compound	space group	system	method	remark	result	measured
Ga8NiSc2	P4/mmm, No. 123	-	DFT (r2SCAN)	-	magnetic moment 0.00 μ_B/atom	-
BiSnZnSb(0001) surface	R3m, No. 160	-	learned potential, on a structure that it relaxed and DFT didn't	-	MLIP adsorption energy of CO at the MLIP-relaxed geometry, without DFT relaxation -0.10 eV; MLIP adsorption energy of COOH at the MLIP-relaxed geometry, without DFT relaxation 0.60 eV; MLIP adsorption energy difference (CO minus COOH) on an MLIP-relaxed structure without DFT relaxation -0.69 eV	-
Zn3Na2	R-3m, No. 166	-	DFT (r2SCAN)	-	K_0 27 GPa	-
ThCr2Si2-type Ir2YSi2	-	-	DFT (r2SCAN)	-	K_0 188 GPa	-
ZnCaSi	P63/mmc, No. 194	-	DFT (r2SCAN)	-	cell volume per atom 21.0 Å3/atom	-
Nb2BaO6(301) surface	Pmma, No. 51	-	DFT (r2SCAN)	may be polar	surface energy γ 0.95 J/m^2	-
Sn5Pt3La2	Cmc21, No. 36	H interstitial defect	DFT (r2SCAN)	-	binding energy for single-H insertion -0.40 eV; relaxation volume of one H interstitial 4.3 Å3; change in the cell's net magnetic moment due to a single hydrogen interstitial 0.00 μ_B	-
rock-salt CaO	Fm-3m	-	the study of doping limits (r2SCAN, against HSE06's band edges)	-	p-type doping limit relative to the valence band maximum -0.06 eV; E_CBM − E_pin for n-type doping -0.31 eV	-
WTe7S16	R-3m	-	HSE06+D3	-	ΔE_f 0.08 eV/atom	-
V2Mo2O11	R-3m	(10-11) surface	r2SCAN+U	-	surface energy γ 0.06 J/m^2	-
MgKSb	P4/nmm, No. 129	-	DFT (r2SCAN)	-	calculated E_gap 1.74 eV	-
AgTbSe2	I41md, No. 109	-	rev-vdW-DF2	4f levels left out	calculated E_gap 0.40 eV	-
Bi2Pd3S2	C2/m, No. 12	-	DFT (r2SCAN)	-	crystal density 8.92 g cm⁻³; ΔE vs. competing phases 11 meV atom⁻¹; cohesive energy 3.63 eV/atom; density of states at the Fermi level 0.28 per eV per atom	-
PbGaO4B	Pnma, No. 62	-	DFT (r2SCAN)	-	cell volume per atom 12.3 Å3/atom	volume 12.14 Å³/atom (299 K, diffraction)
ZnCu2SiTe2Se2(111) surface	C2, No. 5	-	r2SCAN+rVV10	from the mean of two faces 0.5 eV apart	ionization potential (semilocal DFT) 5.44 eV; electron affinity (semilocal DFT) 4.53 eV	-
Cu3ErSe3	P-31m, No. 162	-	an optimally tuned hybrid (PBE-based)	4f levels left out	calculated difference between the minimum direct gap and the fundamental gap with the optimally tuned hybrid functional 0.00 eV; SR exact-exchange weight from optimal tuning 26.1 %; quadratic spread of the Wannier function used to tune the functional 2.40 Å²	-
MnP-type ZrTe	-	-	r2SCAN+rVV10	-	elongation ratio of the Wulff shape 1.08; flatness of the Wulff construction 1.01; largest {hkl} Wulff area fraction 46 %; average surface energy γ_avg of the Wulff particle 1.02 J/m^2; energy of formation of a 5 nm nanocrystal -0.837 eV/atom; ECS sphericity 0.92	-
Al4Tb(011) surface	Imma, No. 74	-	DFT (r2SCAN)	-	electron work function 4.33 eV	-
ordered Ba1.5Sr0.5MgSi2O7	Cm, No. 8	-	r2SCAN+rVV10	-	conduction-band density of states effective mass 0.47 m0; valence-band DOS effective mass 10.40 m0; minimum energy separation to the next conduction band for states near the CBM 1.00 eV; lightest principal electron mass 0.46 m0; electron effective mass in the heaviest direction 0.53 m0; energy separation between the CBM and the opposite-spin conduction band edge 0.00 eV	-
Y2Ni2Cu	Immm	(001) surface, no spin	DFT (PBEsol)	-	electron work function 2.77 eV	-
MoAg2Br6	P-31c, No. 163	-	hybrid DFT (HSE06)	-	calculated E_gap 0.27 eV	-
Zn2HgTe3	Cc, No. 9	-	r2SCAN+rVV10	-	calculated E_gap 0.94 eV	-
Nb6Mg3O11(0001) surface	P-3m1, No. 164	-	r2SCAN+rVV10	may be polar	surface energy γ 1.83 J/m^2	-
Ni4Nb5P4	I4/m, No. 87	-	DFT (r2SCAN)	-	magnetic moment 0.00 μ_B/atom	-
Sn4Cu9Ba	I4/mcm, No. 140	-	DFT (r2SCAN)	-	mean formation energy of a set of vacancies 0.77 eV	-
ZrCa2O4	Pbam, No. 55	-	DFT (r2SCAN)	-	crystal density 4.23 g cm⁻³; ΔE vs. competing phases -7 meV atom⁻¹; cohesive energy 6.52 eV/atom	-
GeTe2	P21/c, No. 14	-	r2SCAN+rVV10	-	K_0 12 GPa	-
ZrSc2N3(101) surface	Immm, No. 71	-	the study of adsorption in the RPA (on RPBE's orbitals and structures)	-	ΔE_RPA(top − best non-top site) for CO 0.12 eV	-
TlSbTe2	R-3m, No. 166	-	DFT (r2SCAN)	-	K_0 33 GPa	-
Be7Mg8PbTe16(100) surface	I-4, No. 82	-	DFT (r2SCAN)	-	surface energy γ 0.58 J/m^2	-
Rh3U2Ge5	Cmc21, No. 36	-	DFT (r2SCAN)	-	magnetic moment 0.01 μ_B/atom	-
InS(211) surface	I4/mmm, No. 139	-	DFT (r2SCAN)	-	surface energy γ 0.28 J/m^2	-